Calculated properties

TaSnS4, sheet, uniaxial strain ε_yy = +0.75%, y in-plane and ⊥ shortest lattice vector / PBEsol / in-plane transverse strain: -0.147 %
orthorhombic Rb2Pd3Se4 (Fddd) / PBEsol / cell length a: 6.344 angstrom / b lattice parameter: 11.07 angstrom / lattice parameter c: 27.02 angstrom / calculated density: 5.643 g/cc / average nearest-neighbor distance ⟨d_NN⟩: 2.708 angstrom; vs lab value: a = 11.075, b = 27.094, c = 6.355 Å (orthorhombic Fddd, layered kagome, powder XRD, on the paper's own axes)
trigonal TaMoSe3Te (P3m1) / rev-vdW-DF2 / calculated density: 7.893 g/cc / average nearest-neighbor distance ⟨d_NN⟩: 2.609 angstrom / cell length a: 3.431 angstrom / lattice parameter c: 13.24 angstrom / mean bond length between the Ta site and its 6 nearest neighbours: 2.683 angstrom
orthorhombic CaCl2 (Pnnm), -2.4% (010) biaxial strain / PBE / static dielectric constant κ: 7.1; vs lab value: unstrained CaCl2 (deformed rutile, Pnnm): static permittivity = 10.5